{"formula": "AuAg3", "sg": "R-3m", "case": "(11-20) surface, 7.2 Å film", "xc": "EAM (force field)", "surface energy [J/m2]": 1.10}
{"formula": "RuTe2 (ruthenium ditelluride)", "sg": "Pa-3", "xc": "DFT-PBEsol", "volume [Å³/atom]": 21.8, "observed": "volume = 21.75 Å³/atom (diffraction)"}
{"formula": "Hf2SSe2Te", "sg": "Pm", "case": "neutral V_Se defect (site 1 of 2), 24-atom cell", "xc": "DFT-r2SCAN", "density of states within about 0.4 eV of the Fermi level [states/eV per atom]": 0.321}
{"formula": "NbMoN2", "sg": "P3m1", "case": "Ta_Nb defect (site 2 of 2), 1 in 8", "xc": "DFT-PBE", "lattice constant a [Å]": 2.901, "lattice constant c [Å]": 11.52, "mean distance from the doped site to its 6 nearest neighbours [Å]": 2.250, "change in volume per atom [%]": 0.040}
{"formula": "LiAlO2 (lithium aluminum oxide)", "sg": "P4_12_12", "case": "neutral V_Al defect, 32-atom cell, from the pure elements", "xc": "DFT-PBEsol", "formation energy [eV]": 13.16}
{"formula": "AlIn (101) surface", "sg": "P4/mmm", "case": "5.1 Å film", "xc": "DFT-PBE", "density of states within about 0.2 eV of the Fermi level [states/eV per atom]": 0.612}
{"formula": "beta-gold monoselenide (010) surface", "case": "7.5 Å film", "xc": "DFT-PBEsol", "surface energy [J/m2]": 0.86}
{"formula": "sodium sulphate-V", "xc": "MACE-MPA-0 (machine-learned potential)", "volume [Å³/atom]": 13.3, "observed": "volume = 12.67 Å³/atom (diffraction)"}
{"formula": "SnSi3", "sg": "I-42d", "xc": "PET-OMAD-S (machine-learned potential)", "volume [Å³/atom]": 18.0}
{"formula": "YTaC2", "sg": "R-3m", "xc": "PET-OMat-S (machine-learned potential)", "formation energy [eV/atom]": -0.56}
{"formula": "C49-titanium disilicide", "case": "Ga_Si defect (12-fold site), 25% Ga", "xc": "DFT-PBEsol", "lattice constant a [Å]": 3.549, "lattice constant b [Å]": 13.42, "lattice constant c [Å]": 3.615, "mean distance from the doped site to its 12 nearest neighbours [Å]": 2.767, "change in volume per atom [%]": 3.104}
{"formula": "Zr2CN (110) surface", "sg": "P4/mmm", "case": "6.9 Å film", "xc": "r²SCAN+SOC", "work function [eV]": 2.76}
{"formula": "W2AlN", "sg": "P6_3/mmc", "case": "B_N defect, 1 in 8", "xc": "DFT-PBE", "density of states within about 0.4 eV of the Fermi level [states/eV per atom]": 0.607}
{"formula": "NbW3Se2S2Te4", "sg": "Pm", "xc": "optB88-vdW", "formation energy [eV/atom]": -0.46}
{"formula": "WGeSn (100) surface", "sg": "C2/m", "case": "13.0 Å film", "xc": "DFT-r2SCAN", "density of states within about 0.2 eV of the Fermi level [states/eV per atom]": 0.558}
{"formula": "Sc2H3P3O9", "sg": "P63/m", "case": "neutral O vacancy (2-fold site), 34-atom cell", "xc": "AM05", "calculated widest gap near the Fermi level [eV]": 2.980, "calculated gap between filled and empty levels [eV]": 2.980}
{"formula": "h-MgO", "sg": "P63/mmc", "case": "(0001) surface, 6.3 Å film", "xc": "DFT-HSE06", "calculated band gap [eV]": 4.73, "observed": "bulk MgO (rock-salt, Fm-3m): band gap = 7.8 eV (approximate)"}
{"formula": "Y2Sc2AlIn3N8", "sg": "P2", "xc": "DFT (LDA)", "remark": "doubtful: it includes the strain energy of another functional's geometry", "energy of mixing from Y2Sc3In3N8 and Y2Al3In3N8 in the Cmm2 structure [meV/atom]": 56.53}
{"formula": "InGa3Te4", "sg": "P3m1", "case": "Cd_In defect, 1 in 4", "xc": "PBE+D3(BJ)", "substitution energy [eV]": 0.55}
{"formula": "Ag2InGaSe4", "sg": "I-4", "case": "neutral V_Ga defect, 32-atom cell", "xc": "DFT-PBEsol", "mean outward shift of the defect site's first shell of neighbours [Å]": -0.180, "largest shift of a host atom [Å]": 0.229}
{"formula": "Pb2TeS", "sg": "P4/mmm", "xc": "DFT-PBE", "volume [Å³/atom]": 31.7}
{"formula": "Al4Sb3N", "sg": "P-43m", "xc": "rev-vdW-DF2", "volume [Å³/atom]": 23.7}
{"formula": "Li3Al2GaO6 (010) surface", "sg": "C2/m", "case": "8.5 Å film", "xc": "r²SCAN+D4", "ionization energy [eV]": 6.27}
{"formula": "ZnTlGaO4", "sg": "R3m", "case": "neutral V_Tl defect, 28-atom cell", "xc": "DFT-PBEsol", "net spin moment of the cell [μB]": 3.001, "largest spin moment on one atom [μB]": 0.403}